Computed values

V$_4$O$_5$ in No. 12 / r²SCAN+U / mass density: 5.17 g/cm³ / ΔE vs. competing phases: 5 meV per atom
KV2O4 in C2/m / PBE / atomic volume: 13.5 Å³ per atom
UO$_3$ in No. 10 / HSE06 / calculated smallest direct band-gap energy E$_g$,dir: 3.75 eV; vs experiment: UO3 (P21): band gap = 2.17 eV (experimental value quoted from Idriss)
KNaCo$_4$As$_4$ in No. 123 / r²SCAN / elastic shear modulus: 29.4 GPa / E-modulus: 74.8 GPa
SbAs3Se6 in P21 / r²SCAN / formation enthalpy: -0.17 eV per atom
SrMnCoP$_2$ in No. 129 / r²SCAN / formation enthalpy: -0.91 eV per atom
Ni$_3$V$_3$S$_8$ in No. 8 / r²SCAN (remark: the magnetic order is undecided) / maximum atomic magnetic moment μ$_{max}$: 1.50 Bohr magnetons / μ_0M_s: 0.16 T / abs(P(E$_F$)): 98 %
PdICl in No. 29 / r²SCAN+rVV10 / atomic volume: 26.7 Å³ per atom
SnGeS$_2$ in No. 14 / G0W0@r²SCAN / smallest vertical quasi-particle gap at the G₀W₀ level with an r²SCAN reference: 1.91 eV / smallest vertical gap minus band gap by single-shot GW on r2SCAN orbitals: 0.12 eV
cubic CsCdCl$_3$ in No. 221 / PBE / mass density: 3.86 g/cm³ / ΔE vs. competing phases: 15 meV per atom / E$_{coh}$: 2.67 eV per atom; vs experiment: CsCdCl3 (P63/mmc): density = 3.96 g/cm³ (single crystal, measured density)
Rb$_2$PtAu$_2$ in No. 63 / r²SCAN / atomic volume: 28.5 Å³ per atom
PbCu$_5$O$_6$ in No. 74 / r²SCAN / magnetization M: 0.00 μB per atom
Na$_2$Be$_2$Si$_3$O$_9$ in No. 62 / PBE0 / electronic band gap at the PBE0 level: 7.18 eV
antifluorite Rb$_2$O / r²SCAN / mass density: 4.04 g/cm³ / ΔE vs. competing phases: -129 meV per atom / E$_{coh}$: 2.50 eV per atom; vs experiment: density = 4 g/cm³, cohesive energy = 179.8 kcal/mol (experimental atomization energy per formula unit)
KYSiS$_4$ in No. 4 / r²SCAN / atomic volume: 24.8 Å³ per atom
YbBi$_2$O$_4$I in No. 123 / PBEsol / f → unoccupied band transition energy within Hubbard-I: 7.6 eV
Th2Co2AlC in Immm / r²SCAN / maximum atomic magnetic moment μ$_{max}$: 1.00 Bohr magnetons / μ_0M_s: 0.00 T / abs(P(E$_F$)): 0.0 % / magnetic energy difference ΔE = E$_{other}$ − E$_{FM}$ (lowest-energy other order): -10 meV per magnetic atom
SiB$_3$ in No. 10, start: r²SCAN / G0W0@r²SCAN / smallest vertical quasi-particle gap at the G₀W₀ level with an r²SCAN reference: 2.30 eV / smallest vertical gap minus band gap by single-shot GW on r2SCAN orbitals: 0.04 eV; vs experiment: SiB3 (Imma): band gap = 2.0 eV (diffuse reflectance)
Rb$_2$VO$_3$ in No. 63, bands: r2scan, kelvin: 600 / r²SCAN+DMFT on the frontier bands at 600 K, paramagnetic / paramagnetic gap from DMFT on the frontier bands: 3.2 eV / paramagnetic-state persistent on-site moment (one Cartesian component) from dynamical mean-field theory on the frontier bands: 1 Bohr magnetons / instantaneous local moment √⟨m_z²⟩ from DMFT for the frontier bands: 1 Bohr magnetons
SrAl2ThO6 in R32 / r²SCAN / magnetization M: 0.00 μB per atom
La3GaI4 in Immm / rev-vdW-DF2 (remark: the crystal is unstable) / energy required to liberate iodine as a solid: 1.34 eV per I atom
AgF3 in R-3c / r²SCAN / maximum atomic magnetic moment μ$_{max}$: 0.56 Bohr magnetons
U$_5$N$_4$S in No. 166 / r²SCAN / mass density: 13.35 g/cm³ / ΔE vs. competing phases: 39 meV per atom / E$_{coh}$: 6.47 eV per atom / DOS at the Fermi level: 0.67 per eV per atom
Rb2OsTaO6 in Fm-3m / r²SCAN / mass density: 8.36 g/cm³ / E$_{coh}$: 5.55 eV per atom